When SrPtAs [P6_3/mmc] is calculated with DFT-LDA, the lattice parameter along the a axis is 4.213 Å, the unit-cell parameter c is 8.775 Å, the volumetric mass density is 8.805 g/cm^3, the mean distance to the closest neighbouring atom is 2.714 Å and the separation of the closest pair of atoms is 2.433 Å. Measurements on SrPtAs (P63/mmc) find a = 4.245, c = 8.951 Å (single crystal, 298 K, single-crystal X-ray diffraction).
When a sheet of MoW2S6 [Cm] (2 layers) is calculated with DFT-LDA, the calculated band gap is 1.20 eV.
When a (0001)-oriented surface of Pt2Si3 [P6_3/mmc] (slab thickness = 12.1 Å) is calculated with DFT (PBE), the surface energy γ is 1.10 J m⁻².
When MgO [Fm-3m] is calculated with TPSS, the calculated band gap is 4.78 eV. As measured, it has a band gap of 7.8 eV (magnesia).
When the (110) surface of fluorite-type CoSi2 [Fm-3m] (9.4 Å film) is calculated with rSCAN (remark: doubtful: it includes the strain energy of another functional's geometry), the surface energy γ is 1.91 J m⁻².
When the (010) surface of TiO2 [Pnma] (3.8 Å film) is calculated with Buckingham (force field) (remark: doubtful), the surface energy γ is 0.83 J m⁻². As measured, TiO2 (rutile, P42/mnm) has a mean surface energy of 2.2 J/m² (anhydrous surface).
We ran PBE+D3(BJ) on SnSSe [P3m1] and found that its formation enthalpy is -0.45 eV per atom.
We ran vdW-DF-cx on a (0 0 1)-oriented surface of Si-I (d_slab = 5.5 Å, hydrogen termination) and found that its calculated band gap is 2.03 eV. In the lab, bulk Si (diamond, Fd-3m) shows a band gap of 1.12 eV (300 K).
We ran DFT (PBEsol) on BaPbTiSnO6 [Pm] (remark: doubtful) and found that its hole eff. mass (directional harmonic avg.) is 1.551 m₀.
We ran DFT (PBE) on SrMgO2 [Pnma] and found that its cell volume per atom is 14.2 Å^3/atom.
When a (0 1 0)-oriented surface of Al3InP2Sb2 [Cm] (slab thickness = 10.6 Å) is calculated with DFT (PBEsol), the ionization potential is 5.03 eV.
When Sb2Te3 [R-3m] is calculated with DFT-LDA (remark: doubtful: it includes the strain energy of another functional's geometry), the formation enthalpy is -0.11 eV per atom. Experiment gives it a formation enthalpy of -14 kcal/mol (reduced to 298 K from high-temperature data, EMF).
When a (11-20)-oriented surface of Zn2SeTe [R3m] (slab thickness = 6.2 Å) is calculated with DFT (PBEsol), the surface energy γ is 0.36 J m⁻².
When a (0 1 0)-oriented surface of FeNiB2 [Pmc2_1] (slab thickness = 3.9 Å) is calculated with DFT (PBEsol) (remark: doubtful), the surface energy γ is 3.07 J m⁻².
We ran PBE+D3(BJ) on a 2D sheet of 3R-MoSe2 (3 ML) and found that its mean distance to the closest neighbouring atom is 2.527 Å, its thickness between the outermost atoms is 16.04 Å and its avg. interlayer spacing is 6.347 Å.
When Sr4H4Br3Cl [I4mm] is calculated with PET-OMat-S (machine-learned potential), the formation enthalpy is -1.52 eV per atom.
When a (0 0 1)-oriented surface of LuNbO4 [P2/c] (slab thickness = 7.8 Å) is calculated with DFT (PBEsol), the ionization potential is 7.29 eV.
We ran DFT (PBEsol) on RbCuTe [P4/nmm] (remark: doubtful: it includes the strain energy of another functional's geometry) and found that its formation enthalpy is -0.46 eV per atom.
When a (1 1 0)-oriented surface of SnS2 [I-42d] (slab thickness = 13.6 Å) is calculated with r2SCAN meta-GGA, the surface energy γ is 0.60 J m⁻².
When a neutral Ge antisite on the Sb site (Ge_Sb) in Ge2SbGaTe5 [P3m1] (vs. pure elements, 36 atoms/cell) is calculated with DFT-LDA (remark: doubtful: it includes the strain energy of another functional's geometry), the energy of formation is 0.28 eV.
We ran PET-OMat-S (machine-learned potential) on FeMoSi2 [P2_1] and found that its cell volume per atom is 12.9 Å^3/atom.
We ran DFT-LDA on a neutral Cd antisite on the Sn site (Cd_Sn) in MgCdSnSiO6 [R3] (70-atom simulation cell) and found that its total magnetization of the cell is 1.999 μB and its maximum local spin moment is 0.213 μB.
We ran PET-OMat-S (machine-learned potential) on Li18Si7Ge [P3m1] and found that its bulk modulus B is 38 GPa.
When a K substitutional on Sr (K_Sr) in rock-salt SrO [Fm-3m] (1 out of 16) is calculated with DFT (PBEsol), the total magnetization of the cell is 0.934 μB and the maximum local spin moment is 0.084 μB.